Formula  Symmetry  System  Method  Calculated VBM–CBM gap [eV]  lab value
CIN  R3m  -  HSE12  6.16  -
Ag$_{2}$WSe$_{4}$  I$\bar{4}$2m  -  DD-r2SCANH  1.93  -
Al$_{3}$BN$_{3}$P  P3m1  at the lattice parameters of Ga$_{3}$BN$_{3}$P  r2SCANh  2.09  -
BaBiBS4  C2/m  -  DFT (PBEsol)  1.65  band gap = 2.34 eV (experimental value quoted from Geng et al.)